Calculated properties

crystal	symmetry	case	method	result	experimental value
TaNbC2	P-6m2	-	PET-MAD-S 1.6 (machine-learned potential)	second-order elastic constant C44 32.50 GPa	-
wurtzite indium(III) antimonide	P63mc, #186	-	GGA-PBE	second-order elastic constant C44 15.93 GPa; ν_H 0.282; empirically predicted hardness H_V 2.914 GPa; aggregate compressional wave velocity V_P 3.417 km/s; transverse wave speed c_T in a polycrystalline solid 1.883 km/s; Debye temperature from elastic constants 189.0 K	InSb (F-43m): Poisson's ratio = 0.298 (isotropic average of measured elastic constants), longitudinal speed of sound = 3.4 km/s, transverse speed of sound = 1.91 km/s (293 K); InSb (zinc blende, F-43m): microindentation hardness = 225 kgf/mm² (20 g load, PMT-3 microhardness tester); InSb (zincblende, F-43m): Debye temperature = 202.5 K (from elastic constants, referred to 0 K)
Al3P2As	I-4m2, #119	-	GFN1-xTB (tight binding)	second-order elastic constant C44 45.49 GPa	-
Al2Ca	P6/mmm, #191	initial structure: P6/mmm	PET-MAD-S 1.6 (machine-learned potential)	second-order elastic constant C44 45.76 GPa; ν_H 0.176; aggregate compressional wave velocity V_P 6.539 km/s; transverse wave speed c_T in a polycrystalline solid 4.101 km/s; Debye temperature from elastic constants 476.6 K	-